SnOS [No. 198] / r2SCAN / calculated lowest direct band-gap energy E$_{dir}$ 0.492 eV
Ni$_{3}$CoGe$_{2}$Si$_{2}$ [No. 6], (001)-plane biaxial strain: +1.5% / PET-OMat-S (machine-learned potential) / ΔE vs. the undeformed cell 4.008 meV per atom / average in-plane stress (tensile positive) 3.234 GPa
Zn$_{2}$SeTe [No. 156], uniaxially strained by -1.2% along [0001] / Stillinger-Weber (force field) / average volume per atom 25 Å^3/atom
Hf$_{3}$ZrS$_{4}$Se$_{4}$ [No. 156] / rev-vdW-DF2 / mass density 6.231 g/cc / mean distance to the closest neighbouring atom 2.602 Å / a 3.682 Å / lattice parameter c 24.31 Å / average of the 6 shortest interatomic distances from the Hf site 2.592 Å
TiMoSi$_{2}$ (titanium molybdenum silicide) [No. 25] / MACE-MPA-0 (machine-learned potential) (remark: doubtful: it relaxed to a cell whose proportions differ from the given one's by over 8%) / bulk modulus B$_{0}$ 175 GPa
Mn$_{3}$Ni$_{3}$Sn$_{2}$ intermetallic [No. 38], (001)-plane biaxial strain: -2.4% / SevenNet-l3i5 (machine-learned potential) / ΔE vs. the undeformed cell 8.407 meV per atom / average in-plane stress (tensile positive) -4.027 GPa
rock-salt PbSe [Fm-3m] / PBEsol (remark: without LO-TO splitting) / maximum zone-center phonon frequency (no LO-TO splitting) 53 cm-1; vs expt.: zone-centre TO phonon = 44 cm⁻¹ (NaCl type, 77 K)
Ta$_{3}$N$_{5}$ (tantalum nitride) [No. 63], (001)-plane biaxial strain: -1.6% / PET-OMat-S (machine-learned potential) / average volume per atom 13 Å^3/atom; vs expt.: unstrained Ta3N5 (Cmcm): volume = 12.82 Å³/atom (diffraction)
TiVO4 [Cmmm], on the lattice of TiNbO4 / LDA / near-Fermi-level density of states (DOS, window half-width ≈ 0.2 eV) 0.558 states/eV per atom / spin polarization near the Fermi level 97.72 % / maximum spin magnetic moment on a single atom 0.952 μB
TaHfCSi [No. 123] / PBE / near-Fermi-level density of states (DOS, window half-width ≈ 0.2 eV) 0.392 states/eV per atom / average electron speed at the Fermi level 5.749 10⁵ m/s
Ge3Si5 [Amm2], +4.5% biaxial strain in the (001) plane / PBEsol / average volume per atom 22 Å^3/atom
Pd$_{3}$Al$_{7}$ intermetallic [No. 229] / PBEsol / near-Fermi-level density of states (DOS, window half-width ≈ 0.4 eV) 0.242 states/eV per atom
Li$_{4}$Fe$_{3}$CoO$_{8}$ (lithium iron cobalt oxide) [No. 166], uniaxially strained by +1% along [0001] / PBEsol (remark: doubtful) / near-Fermi-level density of states (DOS, window half-width ≈ 0.4 eV) 0.484 states/eV per atom
Mo$_{2}$SeTe$_{3}$, ultrathin sheet, uniaxial strain ε$_{xx}$ = +0.5%, x ∥ shortest lattice vector / PBE (remark: doubtful) / CBM depth below vacuum 4.0 eV
Ba$_{3}$HfTi$_{2}$O$_{9}$ (barium hafnium titanium oxide) [No. 25], (001)-plane biaxial strain: +1.6% / LAK / effective mass of electrons 1.00 m0
GaTe (gallium telluride) [No. 160] / rev-vdW-DF2 / energy relative to the P63/mmc phase -1.94 meV per atom